According to PBEsol, KPbP (Imma) (remark: doubtful: it includes the strain energy of another functional's geometry) has a formation energy referenced to the Fd-3m phases of KPb2 and KP2 of -20.79 meV/atom.
According to r2SCAN, α-quartz silicon dioxide (0001) (5.5-Å-thick slab) has an ionization potential (IP) of 8.6 eV. In experiments on SiO2 (amorphous), the ionisation energy is 9.4 eV.
At the LDA level, InSc5N6 (C2/m, #12) (remark: doubtful: the gap is so narrow that the bands may be inverted) shows an effective mass of electrons of 0.24 m_e.
According to PBE, Bi2SnMg (11-20) (R3m, #160) (7.3-Å-thick slab) has an average DOS within approximately ±0.2 eV of the Fermi level of 0.691 states/eV per atom.
At the PET-MAD-S 1.6 (machine-learned potential) level, InMo3Se3 (P6_3/m, #176) shows a volume per atom of 23 Å³ per atom.
At the PBEsol level, the (101) surface of Co2B (I4/mcm) (6.4 Å film) shows a ⟨dNN⟩ of 2.035 angstrom, a film thickness measured between the outermost atomic centers of 5.148 angstrom and a separation of the closest pair of atoms of 1.993 angstrom.
At the r2SCAN level, alpha-CsPbI3 (Pm-3m) shows an effective mass of electrons of 0.18 m_e.
At the PBE level, Al4NbTi (010) (Amm2, #38) (5.9-Å-thick slab) shows a ⟨dNN⟩ of 2.726 angstrom, a film thickness measured between the outermost atomic centers of 4.068 angstrom and a separation of the closest pair of atoms of 2.656 angstrom.
At the HSE06 level, diamond (carbon) shows a calculated E_gap of 5.3 eV. When it is measured, the band gap is 5.5 eV (diamond, 300 K).
According to PBE, a Bi atom occupying a S lattice site (BiS) (next to 3 Ti) in SnTiS4 (P-3m1, #164) (1-in-16 doping, with -1.2% equibiaxial strain parallel to (0001)) (remark: doubtful: it includes the strain energy of another functional's geometry) has a substitutional energy of 2.1 eV.
According to LDA, TiSiO4 (titanium orthosilicate) (P2, #3) has a volume per atom of 14 Å³ per atom.
According to rev-vdW-DF2, a sheet of α-GeSe (Pnma) (2 layers) (remark: doubtful) has a cleavage energy of 0.5 J m⁻².
At the PET-OMat-S (machine-learned potential) level, NiSnSb2 (R3m) (remark: without LO-TO splitting) shows a highest-frequency Γ mode without LO–TO splitting of 210 cm⁻¹.
At the PBEsol level, a (001) film of AuCuFe2Bi2 (about 8 Å thick) shows a vacuum work function of 3.9 eV.
At the r2SCAN level, W7Ti (010) (Cmmm, #65) (4.5-Å-thick slab) (remark: doubtful) shows an average DOS within approximately ±0.2 eV of the Fermi level of 1.236 states/eV per atom.
At the PBE level, NbTiGe4 (F222, #22) shows a lowest optical phonon frequency at Γ (imaginary shown as negative) of 89.01 cm⁻¹.
At the PET-OMAD-S (machine-learned potential) level, NaCl-type tin monoselenide shows an E_form of -0.4 eV/atom. Measurements on SnSe (Pnma) find a formation enthalpy of -83.27 kJ/mol (298 K, Knudsen effusion mass spectrometry).
According to PBE, C substituting for N in w-BN (P63mc) (1 in 18) has a substitutional energy of 4.2 eV.
According to MACE-MPA-0 (machine-learned potential), a sheet of WTe2 (Pmn21) (1 layer) (remark: doubtful: it includes the strain energy of another functional's geometry) has an E_form of -0.1 eV/atom.
According to r2SCAN, CuPt-ordered AlGaAs2 (11-20) (6.1-Å-thick slab) has a ⟨dNN⟩ of 2.438 angstrom, a film thickness measured between the outermost atomic centers of 4.469 angstrom and a separation of the closest pair of atoms of 2.421 angstrom.
At the PBE level, a (001) slab of Fe (iron) (ca. 13 Å thick, outermost iron exchanged for molybdenum) shows a vacuum work function of 4.7 eV.
At the PBEsol level, AlGa2InSb4 (P3m1, #156) shows a bulk modulus B0 of 48 GPa.
According to SevenNet-0 (machine-learned potential), a Cd atom occupying an In lattice site (CdIn) (next to 1 Ga, 2 S and 1 Se) in Ga2In2S3Se (Pm, #6) (1 out of 8) has a substitutional energy of 0.4 eV.
According to SCAN, Ag3KSe2 (110) (C2/m, #12) (8.5-Å-thick slab) (remark: doubtful: it includes the strain energy of another functional's geometry) has a specific surface energy of 0.3 J m⁻².